DFT results

| crystal | symmetry | case | functional | volume [Å^3/atom] | lab value |
|---|---|---|---|---|---|
| rhombohedral Ga<sub>2</sub>AlN<sub>3</sub> | R3 | - | PET-OMat-S (machine-learned potential) | 11.4 | - |
| KLiTaNbO6 | R3 | - | DFT-PBE | 13.0 | - |
| rhombohedral PbTiCSe | R3m | -0.75% biaxial strain in the (0001) plane | rev-vdW-DF2 | 24.4 | - |
| PbCdCl4 | P2/m | - | rev-vdW-DF2 | 27.7 | - |
| 1T-SnSe<sub>2</sub> | - | -0.75% uniaxial strain along [1-100] | PBE+D3(BJ) | 25.5 | unstrained SnSe2 (P-3m1): volume = 25.74 Å³/atom (diffraction) |
| HfSn4S10 | P-3m1 | - | PBE+D3(BJ) | 22.3 | - |
| GeSiO4 | P21 | -1.2% biaxial strain in the (100) plane | PBE+D3 | 13.8 | - |
| Zr2Ti3N5 | R-3m | +1% biaxial strain in the (0001) plane | PET-MAD-S 1.6 (machine-learned potential) | 10.7 | - |
| rhombohedral NaLiTaNbO<sub>6</sub> | R3 | -1.5% biaxial strain in the (11-20) plane | PET-OMAD-S (machine-learned potential) | 11.1 | - |
| trigonal Ga<sub>3</sub>Al<sub>3</sub>N<sub>5</sub>P | P3m1 | +0.5% uniaxial strain along [1-100] | PET-MAD-S 1.6 (machine-learned potential) | 12.1 | - |
| monoclinic SrHfNi4Si4 | No. 12 | (010) biaxial strain, ε = -3% | MACE-MPA-0 (machine-learned potential) | 14.5 | - |
| tetragonal SrNi<sub>2</sub>AuGa | P4/nmm | - | DFT-PBE | 18.8 | - |